Calculations on Sn<sub>3</sub>Co<sub>2</sub>Mn (Cmmm) ((100)-plane biaxial strain: +2%) with PET-OMat-S (machine-learned potential) yield an energy relative to the unstrained cell of 9.333 meV/atom and a mean in-plane stress, positive in tension of 3.947 GPa.
With DFT (PBEsol), we obtain for ditungsten nitride (P6<sub>3</sub>/mmc) (+4.5% biaxial strain in (10-10), no Poisson relaxation) a density of states within about 0.2 eV of the Fermi level of 0.620 states/eV per atom, an energy relative to the unstrained cell of 116.6 meV/atom and a mean in-plane stress, positive in tension of 31.08 GPa.
With vdW-DF-cx, we obtain for ordered In<sub>0.625</sub>Al<sub>0.375</sub>Sb (Cm) (remark: doubtful: the gap is so narrow that the bands may be inverted) a hole mass (harmonic mean over directions) of 0.053 m_e.
Calculations on In<sub>4</sub>N<sub>2</sub>S<sub>2</sub>Se (C2/m) with r2SCAN meta-GGA yield an energy of formation of -0.3 eV per atom.
With DFT-LDA, we obtain for Zn<sub>3</sub>HgCd<sub>2</sub>O<sub>6</sub> (P3m1) an energy of formation of -1.3 eV per atom.
Calculations on AlNbO4 (I-4m2) with M08-HX yield a calculated smallest direct gap of 6.369 eV.
With r2SCAN meta-GGA, we obtain for hexagonal LiZnSb (P63mc) a volume of 20 Å³ per atom.
Calculations on ordered TlI<sub>0.5</sub>Cl<sub>0.5</sub> (Amm2) ((001)-plane biaxial strain: +1%) with r2SCAN+rVV10 yield a volume of 35 Å³ per atom.
Calculations on WC-type tungsten mononitride ((10-10)-plane biaxial strain: +2%) with r2SCAN+SOC yield a density of states within about 0.2 eV of the Fermi level of 0.540 states/eV per atom and a mean Fermi velocity of 6.543 10⁵ m/s.
With DFT (PBEsol), we obtain for CuNbO3 (R-3) (on the lattice of CuVO3) a calculated smallest direct gap of 0.817 eV. Measurements on unstrained CuNbO3 (C2/m) find a smallest direct gap of 2.09 eV (powder, diffuse reflectance).
With LC-ωPBE, we obtain for rhombohedral Lu₂YAlO₆ (R3̄) (lattice parameters set to La₂YAlO₆ values) a calculated band gap of 10.7 eV.
Calculations on PtCuCaSi<sub>2</sub> (I-4m2) ((001)-plane biaxial strain: +2.4%) with DFT (PBEsol) yield a lowest optical phonon at the zone centre (negative if imaginary) of 71.41 cm⁻¹.
Calculations on Hf3Rh (Fm-3m) with BEEF-vdW (remark: without LO-TO splitting) yield a top optical phonon of 125 cm⁻¹.
With DFT (PBEsol), we obtain for ordered W<sub>0.5</sub>Mo<sub>0.5</sub>Pt (Pmmm) (at the lattice parameters of WMoRh<sub>2</sub>) (remark: doubtful) a mean Fermi velocity of 3.474 10⁵ m/s.
Calculations on InAl2AsP2 (P3m1) with PET-MAD-S 1.6 (machine-learned potential) yield an elastic constant C44 of 33.22 GPa, a Poisson's ratio (Hill average) of 0.270, a Vickers hardness (empirical estimate) of 5.725 GPa, a longitudinal speed of sound in a polycrystal of 5.720 km/s, a transverse speed of sound in a polycrystal of 3.211 km/s and an elastic Debye temperature of 374.1 K.
With r2SCAN+rVV10, we obtain for Pb<sub>2</sub>SrTl<sub>2</sub>Se<sub>4</sub> (C2/m) a volume of 31 Å³ per atom.
Calculations on ordered Mg<sub>0.25</sub>Cd<sub>0.5</sub>Zn<sub>0.25</sub>Se (Pm) with DFT (PBEsol) yield a lowest optical phonon at the zone centre (negative if imaginary) of 32.53 cm⁻¹.
With HSE06 hybrid DFT, we obtain for ordered AlP<sub>0.5</sub>Sb<sub>0.5</sub> (Pmc2<sub>1</sub>) ((001)-plane biaxial strain: +1%) a calculated smallest direct gap of 1.437 eV.
Calculations on Al<sub>3</sub>Pt<sub>2</sub>Sc (P6/mmm) (at the lattice parameters of YPt<sub>2</sub>Al<sub>3</sub>) with DFT (PBEsol) yield a density of states within about 0.2 eV of the Fermi level of 0.456 states/eV per atom, a Drude plasma energy (mean over directions) of 4.839 eV, a Drude plasma energy (in the basal plane) of 4.449 eV, a Drude plasma energy (along c) of 5.539 eV, a resistivity times mean free path, ρλ (mean over directions) of 13.75 10⁻¹⁶ Ω m² and a resistivity times mean free path, ρλ (in the basal plane) of 13.76 10⁻¹⁶ Ω m².
Calculations on Rb₂MoCl₄Br₂ (I4/mmm) with PET-OMat-S (machine-learned potential) yield a shear modulus (Hill average) of 4.33 GPa, a Young's modulus (Hill average) of 11.32 GPa, an elastic constant C11 of 17.98 GPa, an elastic constant C12 of 5.37 GPa, an elastic constant C13 of 7.55 GPa and an elastic constant C33 of 12.24 GPa.
Calculations on ordered Hg<sub>0.5</sub>Zn<sub>0.5</sub>S<sub>0.5</sub>Te<sub>0.5</sub> (I2<sub>1</sub>2<sub>1</sub>2<sub>1</sub>) with Stillinger-Weber (force field) yield a bulk modulus of 65 GPa.
Calculations on SnPbC3Si3 (Pm) with r2SCAN meta-GGA yield a volume of 16 Å³ per atom.
Calculations on AlIn<sub>4</sub>CuSe<sub>8</sub> (P-42m) with PBEsol+D3(BJ) (remark: doubtful: the gap is so narrow that the bands may be inverted) yield a mean electron mass of 0.09 electron masses.
With HSE06 hybrid DFT, we obtain for AlPdTi (P6<sub>3</sub>/mmc) ((0001)-plane biaxial strain: +2%) a density of states within about 0.2 eV of the Fermi level of 0.429 states/eV per atom.